Cu2ZnSnS4 (I-4): calculated and measured properties

### Lattice thermal conductivity at 300 K
| source | value | notes |
|---|---|---|
| experiment | 4.72 W/(m K) | thermal conductivity, 300 K |
| experiment | 5.1 W/(m K) | thermal conductivity, single crystal, 295 K, 3-omega method |
| r2SCAN meta-GGA | 9.545 W/(m K) | calculated |
| PET-OMat-S (machine-learned potential) | 7.723 W/(m K) | calculated |
| PET-OMat-S+D3(BJ) (machine-learned potential) | 9.956 W/(m K) | calculated |
| Boltzmann equation in r²SCAN | 9.38 W/(m K) | calculated |
| PET-OMAD-S (machine-learned potential) | 9.957 W/(m K) | calculated |
| DFT (PBEsol) | 12.46 W/(m K) | calculated |
| Slack's formula on r²SCAN's elastic constants | 3.6 W/(m K) | calculated |
| Boltzmann equation in PET-MAD, on a structure that the potential relaxed and DFT didn't, by the Boltzmann equation in a learned potential | 6.61 W/(m K) | calculated |
| Boltzmann equation in the hybrid HSE06, by the Boltzmann equation in HSE06 | 8.52 W/(m K) | calculated |

### Debye temperature
| source | value | notes |
|---|---|---|
| experiment | 302 K | single crystal, calorimetric, heat capacity below 7 K |
| experiment | 294 K | polycrystal, calorimetric, relaxation calorimetry |
| r2SCAN meta-GGA | 325 K | calculated |
| r²SCAN, from the elastic constants | 321 K | calculated |